Calculated properties

According to DFT (PBE), ordered Cd0.2Hg0.8S in F222, No. 22 has an a of 5.992 Å, a cell parameter along the b axis of 5.993 Å, a unit-cell parameter c of 29.89 Å, a ρ of 6.652 g/cm3, an average nearest-neighbor distance ⟨d_NN⟩ of 2.590 Å and a mean bond length at the Cd site for 4-fold coordination of 2.574 Å.

According to DFT-LDA, Se-site Sb (site 2 of 6) in MgCd4ZnSe6 in Pm, No. 6 (1 in 12) has an a of 7.273 Å, a cell parameter along the b axis of 4.163 Å, a unit-cell parameter c of 10.45 Å, an average distance from the dopant site to its 4 nearest neighbors of 2.703 Å and a lattice volume change on a per-atom basis of 1.461 %.

At the DFT-LDA level, BiSbSTe2 in Pm shows a lowest zone-center optical phonon frequency (negative if imaginary) of 36.97 cm⁻¹.

At the DFT (PBE) level, the (11-20) surface of alpha-LiAlO2 in R-3m (8.4 Å film) shows a conduction band minimum below the vacuum level of 2.4 eV.

According to r2SCAN meta-GGA, Bi-site Sb in Li2MgBi in P4/mmm, No. 123 (1 in 8) has an a of 4.340 Å, a unit-cell parameter c of 4.399 Å, an average distance from the dopant site to its 12 nearest neighbors of 3.050 Å and a lattice volume change on a per-atom basis of -0.847 %.

According to DFT (PBEsol), BaPbHfZrO6 in Pmmm, No. 47 (remark: doubtful: the cell and its end members may not have kept one structure) has a mixing energy relative to Ba2HfZrO6 and Pb2HfZrO6 in the P4/mmm structure of 0.355 meV/atom.

When Mg2Ge (Fm-3m) is measured, the band gap is 0.54 eV (antifluorite, 298 K, indirect). According to rSCAN, antifluorite magnesium germanide has a calculated bandgap energy of 0.4 eV.

At the DFT (PBE) level, the neutral N self-interstitial in HfMoN2 in P-6m2, No. 187 (36-atom cell) shows a largest displacement magnitude among host-lattice atoms of 0.150 Å.

Experiment gives Ni3Te2 (P21/m) a volume of 17.41 Å³/atom (diffraction). According to DFT (PBE), Ni3Te2 in P2_1/m, No. 11 has a mean atomic volume of 18 Å3/atom.

At the DFT-LDA level, H-site F in BaGa2H2 in P-3m1, No. 164 (1 in 12) shows a N(E) within ~0.4 eV of E_F of 0.071 states/eV per atom.

According to SevenNet-l3i5 (machine-learned potential), a (100)-oriented surface of TiSi (titanium monosilicide) in Cmmm, No. 65 (7.3 Å film) has a surface energy per unit area of 1.4 J/m².

According to DFT (PBEsol), a (100)-oriented surface of O'3-sodium nickelate (7.5 Å film) (remark: doubtful) has a N(E) within ~0.2 eV of E_F of 0.339 states/eV per atom and a DOS spin polarization near E_F of -60.10 %.

In the lab, SrTe (Fm-3m) shows an electron affinity of 2.4 eV (temperature dependence of conductivity and thermionic emission). At the DFT (PBE) level, a (110)-oriented surface of rock-salt strontium telluride in Fm-3m, No. 225 (18.7 Å film) shows a conduction band minimum below the vacuum level of 2.7 eV.

At the DFT-LDA level, a (10-10)-oriented surface of WAl5 in P6_322, No. 182 (12.6 Å film) shows an average nearest-neighbor distance ⟨d_NN⟩ of 2.661 Å, a height difference between the highest and lowest nuclei in the film of 11.30 Å and a closest atom–atom distance of 2.558 Å.

At the DFT (PBEsol) level, ordered HgS0.5Se0.5 in P3m1, No. 156 shows an a of 4.254 Å, a unit-cell parameter c of 6.963 Å, a ρ of 7.794 g/cm3, an average nearest-neighbor distance ⟨d_NN⟩ of 2.580 Å and a closest atom–atom distance of 2.553 Å.

At the DFT (PBE) level, ordered GaP0.875As0.125 in F-43m, No. 216 shows an a of 11.07 Å.

According to DFT (PBE), Sb substituting for Ge in beta-Ge3N4 in P63/m (1 in 12) has an a of 8.205 Å, a unit-cell parameter c of 3.162 Å, an average distance from the dopant site to its 4 nearest neighbors of 2.051 Å and a lattice volume change on a per-atom basis of 3.558 %.

According to r2SCAN meta-GGA, the (010) surface of SnSi5 in Imm2 (17.8 Å film, hydrogen-capped) has a conduction band minimum below the vacuum level of 3.7 eV.

According to MACE-MPA-0+D3(BJ) (machine-learned potential), BaSrZrPbO6 in F-43m, No. 216 (remark: doubtful: the cell and its end members may not have kept one structure) has a mixing energy relative to Ba2ZrPbO6 and Sr2ZrPbO6 in the Fm-3m structure of 3.563 meV/atom.

According to DFT (PBE), a neutral vacant Nb site in NbSiC2 in P6_3mc, No. 186 (32-atom cell) has a N(E) within ~0.4 eV of E_F of 0.295 states/eV per atom.

In experiments on SnO (P4/nmm), the ionisation energy is 4.65 eV (film, p-type, measured in air, photoelectron spectroscopy in air). According to PBE+D3(BJ), a free-standing 2D crystal of SnO (stannous oxide) in Pmn2_1, No. 31 (2 layers) has an E_vac − E_VBM of 5.1 eV.

According to r2SCAN meta-GGA, neutral N at an interstitial site in tetragonal iron disilicide (24-atom cell, from the pure elements) (remark: doubtful: it includes the strain energy of another functional's geometry) has a ΔE_f of 1.0 eV.

At the DFT (PBE) level, Zr2TiSiO8 in I-4m2 shows a mean atomic volume of 12 Å3/atom.

According to r2SCAN meta-GGA, Sc3AlInN5 in Imm2, No. 44 (remark: doubtful: it includes the strain energy of another functional's geometry) has an E_form of -1.5 eV per atom.

At the PET-OMat-S (machine-learned potential) level, a (11-20)-oriented surface of NiSnAs2 in R3m, No. 160 (6.0 Å film) shows a surface energy per unit area of 0.5 J/m².

According to DFT (PBEsol), a (101)-cut slab of Sc2BiO4Br (about 7 Å thick (on the ordered crystal's own axes), with S for the outermost O) has a conduction band minimum below the vacuum level of 3.6 eV.

According to DFT (PBEsol), TaWN2 in Imm2 has an E_form of -0.8 eV per atom.

At the DFT (PBE) level, a neutral As vacancy (site 1 of 2) in In2PAs in R3m (32-atom cell) shows a calculated electronic gap between occupied and empty levels of 0.000 eV.

According to DFT (PBE), P-site Se in MgCuP in Pnma, No. 62 (25% Se) has an a of 6.743 Å, a cell parameter along the b axis of 3.876 Å, a unit-cell parameter c of 7.311 Å, an average distance from the dopant site to its 9 nearest neighbors of 2.808 Å and a lattice volume change on a per-atom basis of 6.179 %.

According to DFT (PBEsol), a (010)-oriented surface of M'-yttrium tantalate (10.8 Å film) has a conduction band minimum below the vacuum level of 3.5 eV.

At the DFT (PBE) level, AlFe3Co2Ni2 in I4mm, No. 107 shows a calculated bandgap energy of 0.0 eV.

Experimentally, bulk As2Se3 (amorphous) has an optical gap of 1.8 eV (300 K, optical absorption). According to PBE0@PBE, a sheet of As2Se3 in C2/m (1 layer) has a calculated bandgap energy of 1.9 eV.